{"compound": "Cl2I2Zr", "space_group": "P2/c, #13", "system": "Se on the Cl site (SeCl), site fraction 1/12", "method": "r²SCAN+D3(BJ)", "calculated widest gap near the Fermi level [eV]": 1.436, "calculated gap between filled and empty levels [eV]": 0.718}
{"compound": "BGa3NP3", "space_group": "Amm2, #38", "system": "neutral N vacancy (VN), supercell size: 48 atoms", "method": "DFT-HSE06", "calculated widest gap near the Fermi level [eV]": 0.666, "calculated gap between filled and empty levels [eV]": 0.000}
{"compound": "F4InSc", "space_group": "P-1, #2", "system": "Ti on the Sc site (TiSc), site fraction 1/6", "method": "DFT-PBEsol", "remark": "doubtful: it relaxed to a cell whose proportions differ from the given one's by over 8%", "calculated widest gap near the Fermi level [eV]": 1.816, "calculated gap between filled and empty levels [eV]": 0.378}
{"compound": "cubic CaO3Si perovskite", "system": "Y on the Ca site (YCa), doped with 7.14% yttrium", "method": "DFT-HSE06", "remark": "doubtful: the cell's symmetry or starting geometry may have kept it from a lower structure", "calculated widest gap near the Fermi level [eV]": 5.539}
{"compound": "AgAuS", "space_group": "P2_1/m, #11", "system": "As on the S site (AsS), site fraction 1/12", "method": "HSE06+D3(BJ)", "calculated widest gap near the Fermi level [eV]": 0.427, "calculated gap between filled and empty levels [eV]": 0.000}
{"compound": "B1 InN", "measured": "InN (wurtzite, P63mc): band gap = 0.7 eV (298 K, approximate)", "method": "DFT-HSE06", "calculated widest gap near the Fermi level [eV]": 1.006, "calculated gap between filled and empty levels [eV]": 1.006}
{"compound": "Ge2SSn2Te3", "space_group": "Pm, #6", "system": "neutral S antisite on the Te site (STe) (next to 2 Ge and 1 Sn), supercell size: 32 atoms", "method": "DFT-HSE06", "calculated widest gap near the Fermi level [eV]": 0.867, "calculated gap between filled and empty levels [eV]": 0.867}
{"compound": "Hf3N2O3", "space_group": "Cmc21", "system": "S substituting for N (3-fold site), 1 in 8", "method": "DFT-HSE06", "calculated widest gap near the Fermi level [eV]": 3.791, "calculated gap between filled and empty levels [eV]": 0.000}
{"compound": "MgMoO4", "space_group": "Cmcm, #63", "system": "neutral Cu in an interstitial position (Cu_{i}), supercell size: 36 atoms", "measured": "undoped MgMoO4 (C2/m): band gap = 4.97 eV (single crystal, optical absorption edge)", "method": "DFT-HSE06", "calculated widest gap near the Fermi level [eV]": 1.652, "calculated gap between filled and empty levels [eV]": 1.642, "net spin moment of the cell [μB]": 1, "largest spin moment on one atom [μB]": 0.487}
{"compound": "Sr3Ta2O8", "space_group": "R-3m", "system": "neutral O vacancy (2-fold site), 52-atom cell", "method": "r²SCAN0", "remark": "doubtful", "calculated widest gap near the Fermi level [eV]": 3.962}
{"compound": "BaLa2O6Sn", "space_group": "P2_1/c, #14", "system": "vanadium on the Sn site, site fraction 1/4", "method": "DFT-PBEsol", "remark": "doubtful", "calculated widest gap near the Fermi level [eV]": 1.972}
{"compound": "HgTe7Zn6", "space_group": "P1, #1", "system": "I on the Te site (ITe) (site 1 of 7), site fraction 1/14", "method": "DFT-HSE06", "calculated widest gap near the Fermi level [eV]": 1.601, "calculated gap between filled and empty levels [eV]": 0.000}